Calculated properties

compound  symmetry  system  functional  remark  highest Γ-point phonon frequency [cm⁻¹]  observed
ordered BaZr<sub>0.5</sub>Hf<sub>0.5</sub>O<sub>3</sub>  Fm-3m  in the Ba<sub>2</sub>ZrTiO<sub>6</sub> lattice  PBE  without LO-TO splitting  861  -
rutile titanium dioxide  -  -1.6% [001] uniaxial strain  PBE  without LO-TO splitting  773  unstrained TiO2 (rutile, P42/mnm): highest zone-centre phonon = 826 cm⁻¹ (Raman)
Al<sub>6</sub>AsSb<sub>5</sub>  Cm  -  MACE-MPA-0 (machine-learned potential)  without LO-TO splitting  304  -
AgLaW2Se8  I-4  -  PET-OMat-S (machine-learned potential)  without LO-TO splitting  295  -